ZrW2Se8 (P-3m1) | PET-OMat-S+D3(BJ) (machine-learned potential) (remark: without LO-TO splitting) | maximum zone-center phonon frequency (no LO-TO splitting) 333 cm^-1
Ba3La6CoCu2 (P-31m), ordered P-31m structure with 33% unlike-atom pairs | HSE06 (remark: doubtful: it includes the strain energy of another functional's geometry) | E_rel (reference: P-31m ordering, 67% unlike pairs) 9.363 meV per atom
K3MnCl5 (I4/mcm) | HSE06 | enthalpy of formation -1.9 eV atom⁻¹
BaCuSO (Pmmm) | LDA | DOS within ~0.2 eV of EF 0.421 states/eV per atom | ⟨vF⟩ 4.289 10⁵ m/s
MnFe2Si (P4/mmm) | r2SCAN | magnetic moment per atom 1.8 μB per atom [observed: MnFe2Si (Fm-3m): saturation moment per atom 0.4625 μB (2 K, spontaneous magnetization)]
Cd3Pb4S3Se4 (R3m) | PBEsol | enthalpy of formation -0.5 eV atom⁻¹
Zr2CrMnCo2 (Cmcm) | r2SCAN (remark: doubtful: it relaxed to a cell whose proportions differ from the given one's by over 8%) | magnetic moment per atom 1.1 μB per atom
Pd5CoCu4Bi2 (Cm) | PBEsol | magnetic moment per atom 0.2 μB per atom